First-principles data

* ordered W0.5Mo0.5O3 [P4mm], -0.5% biaxial strain parallel to (001): GGA-PBE volume 14 Å³/atom
* neodymium ferrite [Pm-3m], under an applied pressure of 15 GPa: PET-OMat-S (machine-learned potential) (remark: not the ground state) volume 11 Å³/atom; vs measured: NdFeO3 (Pnma) at ambient pressure: volume 11.82 Å³/atom (293 K, diffraction)
* SnGeSi2O8 [Cmm2], ε_[100] = -1%, uniaxial: SevenNet-l3i5+D3(BJ) (machine-learned potential) volume 9 Å³/atom
* Pd4Co2Si3 [Amm2]: PET-OMat-S (machine-learned potential) volume 13 Å³/atom
* ZrNb4N5 [R-3m]: GGA-PBEsol volume 11 Å³/atom
* Ti2HfBa3O9 [Amm2]: MACE-MPA-0 (machine-learned potential) volume 14 Å³/atom
* WMo2C3 [P-6m2], at 6 GPa: GGA-PBEsol volume 10 Å³/atom
* RuC2 [Pmmn]: PET-OMAD-S (machine-learned potential) volume 10 Å³/atom
* CuAg5Ge2 [Pm]: PBE+D3(BJ) volume 16 Å³/atom
* NaCl-type hafnium(IV) carbide: vdW-DF-cx volume 12 Å³/atom
* antifluorite dimagnesium germanide [Fm-3m]: LAK volume 22 Å³/atom
* rutile tungsten(IV) oxide: r²SCAN volume 11 Å³/atom; vs measured: WO2 (P21/c): volume 11.09 Å³/atom (diffraction)